Computed values

According to r²SCAN with HSE06 band edges, v_Zn in silver zinc vanadium oxide (AgZnVO4) (I-4, No. 82) (remark: further charges may be stable) has a zero-phonon line energy E_ZPL for capture of an electron by the defect with charge -1 of 1.73 eV, a structural relaxation energy after a defect of charge -1 captures an electron of 0.71 eV, an average phonon energy ⟨ħω⟩ for electron trapping at a defect of charge -1 of 64 meV, a classical electron capture barrier for charge state -1 of 0.37 eV, an E_em (radiative e⁻ capture, initial charge -1) of 1.02 eV and a PL band width W(300 K) for electron capture by the -1 state of 0.54 eV.

According to r²SCAN with HSE06 band edges, V_O in silver tantalum oxide (Ag2Ta4O11) (R-3c, No. 167) (at (0.03, 0.28, 0.53), Wyckoff 36f) (remark: further charges may be stable) has an E_ZPL (hole capture, initial charge 0) of 2.58 eV, a reorganization energy for hole capture by the q = 0 defect of 0.87 eV, an average vibrational quantum for hole capture by a center of charge 0 of 46 meV, a classical barrier height E_b for nonradiative h⁺ capture at q = 0 of 0.84 eV, an E_em (radiative h⁺ capture, initial charge 0) of 1.71 eV and a PL FWHM (300 K, hole capture, initial charge 0) of 0.56 eV.

According to DFT-r2SCAN, chalcopyrite zinc tin phosphide has a calculated E_g^dir of 1.25 eV and a calculated SOC-corrected band gap of 1.23 eV. Experimentally, it has a band gap of 1.69 eV (295 K, band-to-band photoluminescence) and a band gap of 1.66 eV (chalcopyrite, at Γ).

According to DFT-HSE06, a (11-20)-oriented MgCdSeS surface (R3m, No. 160) (MgCdSeS termination above MgCdSeS, from the bulk band edges) has an electron affinity (EA) of 3.88 eV.

At the DFT-HSE06 level, the (1 0 1) face of barium copper sulfur fluoride (BaCuSF) (P4/nmm, No. 129) (S termination above CuF, from the bulk band edges) shows an ionization potential of 4.39 eV.

At the DFT-r2SCAN level, a H_i-Mg_Ti pair in rutile titanium dioxide (remark: sensitive to the host's soft mode; the host may rearrange around Mg_Ti–H_i(+1)) shows a trap level E_t − E_v (+1/-1) of -0.31 eV.

At the DFT-HSE06 level, a (1 0 0)-oriented monoclinic yttrium oxytungstate surface (half a layer of YO2 termination above O, from the bulk band edges) shows an ionization potential of 7.51 eV.

At the DFT-r2SCAN level, the (010) surface of TiRu3O8 (Immm) (ending in O over O and TiRu3O4) shows a work function φ of 5.96 eV.

According to DFT-HSE06, Co_Zn in zinc thiogallate (ZnGa2S4) (P-42m, No. 111) has a trap level E_t − E_v (+1/0) of 0.05 eV, a donor ionization energy (+1/0) of 3.12 eV, an acceptor ionization energy (0/-1) of 2.92 eV and a trap depth E_c − E_t (0/-1) of 0.25 eV.

According to DFT-r2SCAN, a random alloy of SrTi0.25Ru0.75O3 (Pm-3m) has a mean nearest-neighbour Ti–O distance of 1.96 angstrom and a mean nearest-neighbour Ru–O distance of 1.98 angstrom.

According to DFT-r2SCAN, the (0 1 0) face of gadolinium tungsten oxide (Gd2W4O15) (P-1, No. 2) (O termination above O and W, from the bulk band edges) has an ionization potential of 7.98 eV.

At the DD-RSH-CAM level, Li_Mg in magnesium indium selenide (Mg2In2Se5) (P-3m1, No. 164) shows a trap level E_t − E_v (+1/-1) of 0.69 eV and a trap depth E_c − E_t (+1/-1) of 1.18 eV.